Calculated properties

Within SevenNet-l3i5 (machine-learned potential), Fe3Si in Pm-3m is found to have a lowest ω<sub>opt</sub>(Γ) (< 0 if imaginary) of 179.7 cm^-1.
Within LDA, CsCl-type SiCo is found to have a volume of 10.2 Å^3/atom.
SnSi<sub>2</sub>Ge<sub>3</sub> in I-4m2, #119 (biaxially strained by -3% in the (001) plane) was studied in PBE, where its lattice strain Δd/d<sub>0</sub> of the (001) planes equals 2.186 %.
zinc telluride (ZnTe) (biaxially strained by +1.2% in the (001) plane) was studied in PBE0, where its theoretical band-gap energy equals 2.41 eV. In experiments on unstrained ZnTe (sphalerite, F-43m), the band gap is 2.25 eV (at Γ).
Within EAM (force field), CoCuAl2 in P4/mmm (at 2.5 GPa) is found to have a volume of 13.1 Å^3/atom.
Hf4AgCu in C2/m was studied in MACE-MPA-0 (machine-learned potential), where its shear modulus (VRH average) equals 60.37 GPa and its E<sub>VRH</sub> equals 156.3 GPa.
Within HSEsol, tin dioxide (SnO<sub>2</sub>) in P6<sub>2</sub>22, #180 (at 6 GPa) is found to have a theoretical minimum vertical band gap of 3.475 eV. In experiments on SnO2 (P42/mnm), the band gap is 3.5 eV (n-type electrode).
Rb<sub>6</sub>PAs in P-6m2, #187 was studied in PET-OMat-S (machine-learned potential), where its bulk modulus K equals 11 GPa.
TiVS<sub>2</sub>Te<sub>2</sub> in P3m1, #156 was studied in PBE+D3(BJ), where its density of states within about 0.2 eV of the Fermi energy equals 0.566 states/eV per atom, its near-E<sub>F</sub> spin polarization equals -33.48 % and its highest spin moment of any atom equals 0.516 μ_B.
Within PBEsol, AlInGa2As4 in P-4m2 (-2.25% uniaxial strain along [110]) is found to have a strain energy of 2.552 meV/atom and a uniaxial stress σ (positive in tension) of -1.438 GPa.
NaMgVF<sub>6</sub> in P-31c, #163 was studied in PBE+U, where its total magnetic moment per atom equals 0.22 μB per atom.
Within r2SCAN, vanadium dioxide (VO<sub>2</sub>) in I4<sub>1</sub>/amd, #141 is found to have a volume of 10.8 Å^3/atom. When VO2 (P21/c) is measured, the volume is 9.79 Å³/atom (diffraction).
hafnium silicate (HfSiO<sub>4</sub>) in Cmmm, #65 (biaxially strained by -1.2% in the (001) plane) was studied in PET-MAD-S 1.6 (machine-learned potential), where its strain energy equals 4.643 meV/atom and its mean in-plane stress σ<sub>∥</sub> (positive = tensile) equals -6.279 GPa.
Within PBEsol, Sr<sub>3</sub>Zr<sub>2</sub>SnO<sub>9</sub> in P4/mmm, #123 is found to have a hole conductivity effective mass (directional harmonic mean) of 1.454 mₑ.
LiCuZrS<sub>3</sub> in Cmcm, #63 was studied in PBE, where its density ρ equals 3.892 g/cc, its average nearest-neighbor distance equals 2.411 Å, its a-axis lattice constant equals 3.652 Å, its b-axis length equals 12.34 Å, its c-axis length equals 9.768 Å and its average Li-site bond length (13 nearest neighbors) equals 3.162 Å.
Within PBE, Li2Y in Fd-3m is found to have a Poisson's ratio (Hill) of 0.324, a longitudinal sound velocity v<sub>l</sub> (polycrystalline) of 4.081 km/s, a polycrystalline transverse sound velocity of 2.081 km/s and an elastic Debye temperature θ<sub>D</sub> of 241.7 K.